Calculated properties

r²SCAN gives orthorhombic Ga4In3Pd4 (space group Immm, orthorhombic) a volume of 17.8 Å³/atom.

r²SCAN+rVV10 gives monoclinic BaAsN (space group C2/m, monoclinic) a volume of 26.4 Å³/atom.

r²SCAN gives trigonal TaHfBiO6 (space group P-31c, trigonal) a volume of 13.7 Å³/atom.

r²SCAN predicts that tetragonal Co2Mn (space group I4/mmm, tetragonal) has a volume of 11.8 Å³/atom.

r²SCAN gives orthorhombic Ti4LaN6 (space group Cmcm, orthorhombic) a volume of 11.0 Å³/atom.

r²SCAN predicts that orthorhombic Cu9Pd2La3 (space group Immm, orthorhombic) has a volume of 17.2 Å³/atom.

r²SCAN+rVV10 predicts that triclinic CdC12N2H10Br2 (space group P-1, triclinic) has a volume of 11.3 Å³/atom. Experimentally, it has a volume of 11.89 Å³/atom (295 K, diffraction).

r²SCAN+rVV10 gives monoclinic NpCs2O2Se2 (space group C2/m, monoclinic) a volume of 28.9 Å³/atom.

r²SCAN predicts that Y3PtGe2 (space group Pnma) has a volume of 23.5 Å³/atom.

r²SCAN predicts that monoclinic ScYK2S4 (space group P2/m, monoclinic) has a volume of 24.5 Å³/atom.

r²SCAN gives orthorhombic Zn6AgCo (space group Pmm2, orthorhombic) a volume of 13.8 Å³/atom.

r²SCAN gives Yb3InC (space group Pm-3m) a volume of 23.3 Å³/atom.

r²SCAN gives Ba8W3Re2O24 (space group R-3m) a volume of 14.7 Å³/atom. Experiment gives it a volume of 14.64 Å³/atom (diffraction).

r²SCAN gives trigonal Ir2CoSc3 (space group P-3m1, trigonal) a volume of 16.3 Å³/atom.

r²SCAN gives BeTe (space group P42/mnm) a volume of 23.8 Å³/atom.

r²SCAN+rVV10 predicts that Bi3Te2Cl10 (space group P-1) has a volume of 28.9 Å³/atom.

r²SCAN+rVV10 predicts that monoclinic C2H6N6 (space group P21/c, monoclinic) has a volume of 8.1 Å³/atom. In experiments on C2H6N6 (P21/c), the volume is 8.79 Å³/atom (93 K, diffraction).

r²SCAN gives monoclinic Ga2Ag3Ba (space group C2/m, monoclinic) a volume of 22.7 Å³/atom.

r²SCAN+rVV10 predicts that orthorhombic C4H4N2O2 (space group Pbca, orthorhombic) has a volume of 9.6 Å³/atom. Experimentally, C4H4N2O2 (Pbca) has a volume of 10.21 Å³/atom (130 K, diffraction).

r²SCAN+rVV10 predicts that trigonal TaZrTe4 (space group P-3m1, trigonal) has a volume of 28.9 Å³/atom.

r²SCAN gives rhombohedral Au3Sb2 (space group R-3m, rhombohedral) a volume of 22.4 Å³/atom.

r²SCAN+rVV10 predicts that rhombohedral MgK4Br6 (space group R-3c, rhombohedral) has a volume of 31.7 Å³/atom.

r²SCAN+U gives orthorhombic Fe2Ca2O5 (space group Pbam, orthorhombic) a volume of 11.9 Å³/atom. In the lab, Fe2Ca2O5 (Pnma) shows a volume of 12.46 Å³/atom (diffraction).

r²SCAN predicts that hexagonal Zn9Ni6YCa2 (space group P6/mmm, hexagonal) has a volume of 15.3 Å³/atom.

r²SCAN predicts that monoclinic PdRhLa2 (space group P21/m, monoclinic) has a volume of 24.7 Å³/atom.

r²SCAN+rVV10 predicts that monoclinic UKCs2Se4 (space group P2/m, monoclinic) has a volume of 35.3 Å³/atom.

r²SCAN+U+rVV10 gives trigonal CrPbCsCl6 (space group P312, trigonal) a volume of 33.9 Å³/atom.

r²SCAN gives Fe2RhPt3 (space group Cmmm) a volume of 14.2 Å³/atom.

r²SCAN gives monoclinic In2Sr8Ba (space group C2/m, monoclinic) a volume of 48.6 Å³/atom.

r²SCAN gives cubic IrGe2 (space group Fm-3m, cubic) a volume of 17.3 Å³/atom.

r²SCAN gives monoclinic Cr3Sr8N8 (space group C2/m, monoclinic) a volume of 19.3 Å³/atom.

r²SCAN predicts that tetragonal RuK3O4F (space group I4/mcm, tetragonal) has a volume of 17.4 Å³/atom.